Simulation summary

smithsonite (zinc carbonate) (space group R3̄c, rhombohedral), pressure: 10 GPa; HSE06@PBE; calculated band gap 6.03 eV
Na₃Cl₂Br (space group P6̄m2, hexagonal), -3% equibiaxial strain in (0001); GW (G0W0@PBE); calculated lowest direct band-gap energy E_dir 6.375 eV
tin nitride (space group I4̄3d, cubic); HSE06@PBE; calculated band gap 1.04 eV; vs experiment: Sn3N4 (Fd-3m): band gap = 1.6 eV (powder, soft X-ray absorption and emission spectroscopy)
Ag3Cu3Sn2 (space group Pmm2), -1.5% biaxial strain in the (100) plane; PBEsol; V/N 16.1 Å³ per atom